DFT results

Experiment gives TiO2 (P42/mnm) an ionisation energy of 8.2 eV ((110) face). Within PBEsol, the (100) surface plane of rutile (titanium dioxide) (9.2 Å thick layer) is found to have an E_vac − E_VBM of 7.71 eV. Within HSE06@PBE, a (110)-oriented film of indium arsenide (ca. 9 Å thick, outermost arsenic exchanged for antimony) is found to have an E_vac − E_VBM of 4.74 eV. A nanosheet of 3R-molybdenum diselenide (3-layer-thick film) was studied in LDA (remark: doubtful), where its E_vac − E_VBM equals 5.10 eV. Within HSE06@PBE, ordered Hf0.5Zr0.5O2(100) surface (Pmmn) (7.1 Å thick layer) is found to have an E_vac − E_VBM of 7.02 eV. Within r²SCAN, the (010) surface plane of scotlandite (lead sulfite) (10.6 Å thick layer) is found to have an E_vac − E_VBM of 6.31 eV. Na3AlGeSe(010) surface (Ima2) (13.8 Å thick layer) was studied in PBE+D3(BJ), where its E_vac − E_VBM equals 2.68 eV. Experimentally, In2O3 (Ia-3) has an ionisation energy of 8.15 eV. rhombohedral indium(III) oxide(0001) surface (9.8 Å thick layer) was studied in revPBE, where its E_vac − E_VBM equals 6.11 eV. Within HSEsol, ordered In0.75Ga0.25N(010) surface (Cm) (5.2 Å thick layer) is found to have an E_vac − E_VBM of 6.00 eV. lanthanum lutetium oxide(010) surface (P21/m) (7.5 Å thick layer) was studied in PBE (remark: doubtful: the cells may differ in a second way, such as a distortion that only some of them made, so their differences needn't come from the stated change), where its E_vac − E_VBM equals 4.21 eV. Within r²SCANh, zinc-blende Si0.5Ge0.5(110) surface (9.9 Å thick hydrogen-passivated film) is found to have an E_vac − E_VBM of 4.94 eV. Within PBEsol, ordered Mg0.25Zn0.75O(11-20) surface (P3m1) (8.1 Å thick layer) is found to have an E_vac − E_VBM of 5.87 eV. Within PBEsol, the (101) surface of LiCuS (P42/mmc) (9.5 Å film) is found to have an E_vac − E_VBM of 3.49 eV. A nanosheet of rhombohedral boron nitride (1-layer-thick film) was studied in rev-vdW-DF2, where its E_vac − E_VBM equals 5.98 eV. Within HSE06@PBE, a nanosheet of β-indium monoselenide (2-layer-thick film) is found to have an E_vac − E_VBM of 6.03 eV. Within PBE+D3(BJ), SnSSe(110) surface (Imma) (5.3 Å thick layer) is found to have an E_vac − E_VBM of 5.56 eV. Measurements on SnO (P4/nmm) find an ionisation energy of 4.65 eV (film, p-type, measured in air, photoelectron spectroscopy in air). A sheet of alpha-SnO (P4/nmm) (4 layers) was studied in LDA, where its E_vac − E_VBM equals 4.48 eV.